Simulation summary

Task: estimate the WC result for MnHfF6 (space group R-3).
Answer: highest spin magnetic moment among all atomic sites 4.628 Bohr magnetons

Task: estimate the PBEsol+SOC result for hexagonal Cd2MnS3 (space group P63mc, #186) (remark: not the ground state).
Answer: highest spin magnetic moment among all atomic sites 4.335 Bohr magnetons and maximum absolute local orbital moment 0.002 Bohr magnetons

Experimentally, MnTe (NiAs type, P63/mmc) has an ordered moment of 5 μB (for Mn).
Q: What does vdW-DF-C09 give for orthorhombic manganese telluride (space group Cmc21, #36)?
A: The highest spin magnetic moment among all atomic sites is 4.197 Bohr magnetons.

Q: What does HSE12s give for paramontroseite vanadium dioxide (-1.2% isotropic strain within the (010) plane)?
A: The highest spin magnetic moment among all atomic sites is 0.880 Bohr magnetons, the strain energy is 2.762 meV atom⁻¹ and the half-trace of the in-plane stress tensor (compression negative) is -3.236 GPa.

Q: What does PBEsol+SOC give for trigonal InMnVF6 (space group P312, #149)?
A: The highest spin magnetic moment among all atomic sites is 4.523 Bohr magnetons and the maximum absolute local orbital moment is 0.115 Bohr magnetons.

Task: estimate the r2SCAN+rVV10 result for rhombohedral CoZnSn2O6 (space group R3, #146).
Answer: highest spin magnetic moment among all atomic sites 2.629 Bohr magnetons

Task: estimate the DFT-LDA result for tetragonal MnZn3Te4 (space group P-42m, #111) (-0.8% isotropic strain within the (110) plane).
Answer: highest spin magnetic moment among all atomic sites 4.645 Bohr magnetons

As measured, MnGa2Se4 (I-4) has an ordered moment of 4.8 μB (for Mn, neutron powder diffraction at 4.2 and 3 K).
Task: estimate the v2-sregTM result for defect chalcopyrite manganese gallium selenide.
Answer: highest spin magnetic moment among all atomic sites 4.312 Bohr magnetons

Task: estimate the M06-SX result for Hg2MnZnS2Se2 (space group P1).
Answer: highest spin magnetic moment among all atomic sites 4.516 Bohr magnetons

Task: estimate the HSEsol result for monoclinic MoTeS4 (space group P2/m, #10) (+3% isotropic strain within the (100) plane).
Answer: highest spin magnetic moment among all atomic sites 1.877 Bohr magnetons

Task: estimate the PBEsol+SOC result for orthorhombic Ag2FeSiS4 (space group Fmm2, #42).
Answer: highest spin magnetic moment among all atomic sites 3.070 Bohr magnetons and maximum absolute local orbital moment 0.029 Bohr magnetons

Task: estimate the PBEsol+SOC result for Ba2ErPO6 (space group Fm-3m).
Answer: highest spin magnetic moment among all atomic sites 2.687 Bohr magnetons and maximum absolute local orbital moment 4.061 Bohr magnetons